Simulation summary

Experimentally, PdSi (Pnma) has a volume of 14.51 Å³/atom (diffraction). When MnP-type PdSi in Pnma is calculated with GGA-PBEsol, the cell volume per atom is 14.6 Å³/atom.

Measurements on FeTe2 (Pnnm) find a volume of 21.44 Å³/atom (diffraction). We ran SevenNet-l3i5 (machine-learned potential) on marcasite FeTe$_2$ in Pnnm, no. 58 and found that its cell volume per atom is 21.3 Å³/atom.

When TaNb in Pm$\bar{3}$m, no. 221 is calculated with GGA-PBEsol, the cell volume per atom is 17.6 Å³/atom.

When AgPS3 (C2/m) is measured, the volume is 21.13 Å³/atom (diffraction). When AgPS$_3$ in C2/m, no. 12 is calculated with PET-OMat-S (machine-learned potential), the cell volume per atom is 24.9 Å³/atom.

We ran PBE+D3(BJ) on In$_4$Se$_3$S in Cm, no. 8 and found that its cell volume per atom is 28.3 Å³/atom.

We ran GGA-PBE on WPb$_2$ in P6$_2$22, no. 180 and found that its cell volume per atom is 22.8 Å³/atom.

Experiment gives NaO3Br (P213) a volume of 15.09 Å³/atom (diffraction). When NaO$_3$Br in P2$_1$3, no. 198 is calculated with GGA-PBEsol, the cell volume per atom is 15.0 Å³/atom.

When In$_4$Sb$_3$As in P$\bar{4}$3m, no. 215 is calculated with GGA-PBE, the cell volume per atom is 34.4 Å³/atom.

In the lab, VP (P63/mmc) shows a volume of 13.62 Å³/atom (diffraction). When NiAs-type VP in P63/mmc is calculated with CHGNet 0.3.0 (machine-learned potential), the cell volume per atom is 13.3 Å³/atom.

When MgZnO$_2$ in P3m1, no. 156 is calculated with GGA-PBEsol, the cell volume per atom is 11.9 Å³/atom.

When In$_5$AlN$_6$ in P$\bar{4}$m2, no. 115 is calculated with SCAN, the cell volume per atom is 14.6 Å³/atom.

We ran GGA-PBEsol on In$_3$Ga$_2$Al$_3$P$_7$N in Cm, no. 8 and found that its cell volume per atom is 20.6 Å³/atom.

We ran r2SCAN+rVV10 on Y$_2$TaNbO$_8$ in P1, no. 1 and found that its cell volume per atom is 11.8 Å³/atom.

We ran GFN1-xTB (tight binding) on Pb$_3$SeTe$_2$ in I4/mmm, no. 139 and found that its cell volume per atom is 28.7 Å³/atom.

We ran PBE+D3(BJ) on Bi$_2$Sb$_2$SSe$_5$ in C2/m, no. 12 and found that its cell volume per atom is 26.7 Å³/atom.

We ran PET-OMat-S (machine-learned potential) on MgPbSSe in R3m, no. 160 and found that its cell volume per atom is 23.8 Å³/atom.

We ran SevenNet-0+D3(BJ) (machine-learned potential) on Al$_6$As$_2$PSb$_3$ in P31m, no. 157 and found that its cell volume per atom is 25.2 Å³/atom.

We ran GGA-PBEsol on CdIn$_2$SeS$_3$ in P1, no. 1 and found that its cell volume per atom is 26.0 Å³/atom.

We ran MACE-MPA-0 (machine-learned potential) on Al$_2$B$_2$SbP$_3$ in Fmm2, no. 42 and found that its cell volume per atom is 17.5 Å³/atom.

When PtPd$_2$Ni$_3$Si$_3$ in Amm2, no. 38 is calculated with GGA-PBEsol, the cell volume per atom is 12.4 Å³/atom.

When BiSbSTe$_2$ in Cm, no. 8 is calculated with PBE+D3(BJ), the cell volume per atom is 29.5 Å³/atom.

Experiment gives TiO2 (Pbca) a volume of 10.72 Å³/atom (diffraction). When brookite (TiO$_2$) is calculated with MACE-MPA-0 (machine-learned potential), the cell volume per atom is 11.1 Å³/atom.

When CuAu-ordered InGaSb2 in P-4m2 is calculated with r²SCAN, the cell volume per atom is 32.0 Å³/atom.

Experimentally, NiSi (Pnma) has a volume of 12.15 Å³/atom (diffraction). We ran MACE-MPA-0 (machine-learned potential) on B31 NiSi and found that its cell volume per atom is 12.1 Å³/atom.

When CdAlCrS$_4$ in Imma, no. 74 is calculated with GGA-PBE, the cell volume per atom is 19.7 Å³/atom.

We ran GFN1-xTB (tight binding) on SnSi$_5$Ge$_6$ in Cm, no. 8 and found that its cell volume per atom is 23.8 Å³/atom.

We ran LDA on Zn$_4$Te$_2$SSe in Amm2, no. 38 and found that its cell volume per atom is 23.2 Å³/atom.

When La$_2$MnFeSn$_2$ in P$\bar{4}$m2, no. 115 is calculated with GGA-PBE, the cell volume per atom is 25.6 Å³/atom.

We ran LDA on Si7C in P-43m and found that its cell volume per atom is 16.7 Å³/atom.

We ran rev-vdW-DF2 on Mo2ReS6 in Cm, #8 and found that its cell volume per atom is 17.6 Å³/atom.

In the lab, Cs2PtC2 (P-3m1) shows a volume of 28.71 Å³/atom (diffraction). We ran MACE-MPA-0 (machine-learned potential) on Cs$_2$PtC$_2$ in P$\bar{3}$m1, no. 164 and found that its cell volume per atom is 30.1 Å³/atom.

When Sc$_3$Al$_2$N$_5$ in C2/m, no. 12 is calculated with GGA-PBEsol, the cell volume per atom is 10.1 Å³/atom.